We ran DFT-r2SCAN on MgMn2O4 (space group P4122) and found that its volume is 10.4 Å³ per atom. In the lab, MgMn2O4 (I41/amd) shows a volume of 10.88 Å³/atom (diffraction).
We ran DFT-PBEsol on tetragonal Ge1 V1 Zr1 (space group I4/mmm) and found that its density is 7.22 g/cm³ and its states at Fermi level is 0.53 per eV per atom.
We ran r2SCAN+rVV10 on K2LiWCl6 (space group Fm-3m) and found that its energy of formation is -1.74 eV per atom.
We ran r2SCAN+rVV10 on trigonal C1 I2 Sc2 (space group P-3m1) and found that its net moment is 0.00 μB per atom.
We ran DFT-r2SCAN on tetragonal F4 Pb1 (space group I4/mmm) and found that its density is 6.40 g/cm³, its energy above competing phases is 20 meV/atom and its cohesive energy is 3.31 eV/atom. Measurements on F4 Pb1 (I4/mmm) find a density of 6.7 g/cm³ (293 K) and a cohesive energy of 3.02 eV per atom (heats of formation).
When monoclinic B2 Ga2 Li2 O7 (space group P21/m) is calculated with DFT-HSE06, the calculated band gap is 5.89 eV.
When monoclinic Cl1 Na1 O2 (space group C2/c) is calculated with DFT-PBE, the density is 2.30 g/cm³, the energy above competing phases is 280 meV/atom and the cohesive energy is 2.83 eV/atom. As measured, it has a density of 2.468 g/cm³.
We ran HSEsol on tetragonal Ga1 S2 Tl1 (space group I-4m2) and found that its energy of formation is -0.66 eV per atom.
When defect chalcopyrite HgAl2Se4 is calculated with HSEsol, the energy of formation is -0.83 eV per atom.
We ran DFT-HSE06 on hexagonal Eu1 F3 Li1 (space group P63/m) and found that its calculated least direct gap is 4.14 eV and its density is 6.11 g/cm³.
We ran r2SCAN+D4 on triclinic Br3 H2 N1 P1 (space group P1) and found that its energy above competing phases is 196 meV/atom.
We ran DFT-r2SCAN on tetragonal Au2 In1 Pa2 (space group P4/mbm) (spin-restricted) and found that its volume is 23.5 Å³ per atom.